## beryllium silicon nitride in No. 33
r2SCAN, of the electrons alone, at long wavelengths results
refractive index: 2.056
birefringence: 0.045

## ullmannite-type NiSbSe, (100) surface, no spin
r2SCAN+rVV10 results
surface energy: 0.7 J/m²

## Br6LuRb3 in No. 14
r2SCAN+rVV10 results
calculated band gap: 5.1 eV

## B2LaTc2 in No. 70
r²SCAN results
density: 7.54 g/cm³
energy above competing phases: 88 meV/atom
cohesive energy: 6.07 eV/atom
states at Fermi level: 0.57 per eV per atom

## ordered Sr0.2Ca0.8O in No. 12
PBE0 results
band gap by PBE0: 5.90 eV

## HfO2: polar orthorhombic HfO2 with 1 N, 1 Ti and 1 H added, and 1 Hf and 2 O removed, in charge state +2, structure 1f8fb3
Our DFT code (PBEsol) results
energy from the start: -0.82 eV

## KP2Pt2 in No. 12, (111) surface
r²SCAN results
surface energy: 0.4 J/m²

## magnesium defect in Al10Ga26N36
VASP (HSE06 on PBE+U geometries) results
level above the valence edge: 0.4447 eV
barrier to hole capture: 0.00421 eV
log10 of the hole capture coefficient: -4.68 cm³/s
DLTS peak temperature: 180 K

## AcCCu in No. 12
r²SCAN results
volume: 21 Å³ per atom

## negatively charged NV center with a side-site silicon atom in diamond strained by (+0.8%, +0.8%, 0%) with carbon-13 at 0.7% and silicon-29 at 10% abundance
Our DFT code (PBE, 216 sites) and PyCCE results
nuclear memories per centre: 0.322
Ramsey time T2*: 2.59 µs
Hahn-echo time T2: 1.41 ms

## CrO12W3 in No. 1, no spin
r2SCAN+rVV10 results
density: 6.74 g/cm³
cohesive energy: 6.06 eV/atom

## scandium trifluoride in No. 62
r2SCAN+rVV10 results
volume: 10 Å³ per atom
experimental value: ScF3 (Pm-3m): volume = 16.15 Å³/atom (300 K, diffraction)

## CsCu2P in No. 141
a learned potential, on a structure that the potential relaxed and DFT didn't results
volume by a learned potential, on a structure that it relaxed and DFT didn't: 29.97 Å³ per atom
formation energy by a learned potential, on a structure that it relaxed and DFT didn't: -0.193 eV per atom
energy above rivals by a learned potential, on a structure that it relaxed and DFT didn't: 97 meV per atom

## Ba3CuNi in No. 187, (0001) surface
r2SCAN+rVV10 results
surface energy: 0.3 J/m²

## Pt3Sn/Ru/Pt(111) (ε = −2%, T = 150 °C)
RPBE adsorption energies and vibrations in a desorption rate by detailed balance results
desorption temperature: 189 K

## NbSbSnZr in No. 4
r²SCAN results
density: 8.21 g/cm³
energy above competing phases: 74 meV/atom
cohesive energy: 4.91 eV/atom
states at Fermi level: 0.40 per eV per atom

## Rh-covered Ru(0001) strained by +1.5% at a temperature of 290 °C and a pressure of 10000 Pa
RPBE results
remark: counted from water less hydrogen
energy of adsorbed O: 0.75 eV

## LiScTe4Zr in No. 156
r2SCAN+D4 results
exfoliation energy: 21.0 meV/Å²
exfoliation energy without the dispersion term: 10.3 meV/Å²

## Y3Zr7Si6 in P-62m
r²SCAN results
energy of formation: -0.8 eV per atom

## Ca3H2F4 in P-3m1
r2SCAN+rVV10 results
net moment: 0.0 μB per atom

## Si: silicon with 1 B, 1 O and 1 H added, and 2 Si removed, structure 755b83
r²SCAN results
energy from the start: -0.31 eV

## BiN2O8Tl in No. 24
r2SCAN+rVV10 results
net moment: 0.0 μB per atom

## elpasolite Cs2F6InNa
r²SCAN results
electronic permittivity by r2SCAN: 2.27

## beryllium aluminium silicate in No. 192
PBEsol results
volume: 12 Å³ per atom
experimental value: volume = 11.64 Å³/atom (diffraction)

## perovskite KMgF3 in Pm-3m
HSE06 results
calculated band gap: 9.6 eV

## B6CeCs2O12 in No. 148
r2SCAN+rVV10 results
net moment: 0.0 μB per atom

## ZnTe (dopant: As, doping density: 10^19.33/cm³, growth: 1000 °C at anion share 0.42)
Our DFT code (r2SCAN) results
log10 of the holes per cm³: 19.33
acceptor level: 0.0447 eV
log10 of the compensating charge per cm³: 13.28
supersaturation: -0.533 eV

## AuLa3Mg3Ni2 in No. 189
r²SCAN results
energy of formation: -0.4 eV per atom

## B3Ir2Ru2 in No. 160, (0001) surface
learned potential, on a structure that it relaxed and DFT didn't results
adsorption energy of N by a learned potential, which relaxed the structure: 0.56 eV
adsorption energy of O by a learned potential, which relaxed the structure: 0.79 eV
adsorption energy of N less that of O by a learned potential, which relaxed the structure: -0.22 eV

## ordered GaSb0.5P0.5 in No. 122
r2SCAN+rVV10 results
energy of formation: -0.3 eV per atom

## BiCo2PbZr2 in No. 115
r²SCAN results
density: 9.97 g/cm³
energy above competing phases: 60 meV/atom
cohesive energy: 4.60 eV/atom
states at Fermi level: 0.99 per eV per atom

## Cu3P4Zr2 in No. 6
r²SCAN results
energy of formation: -0.8 eV per atom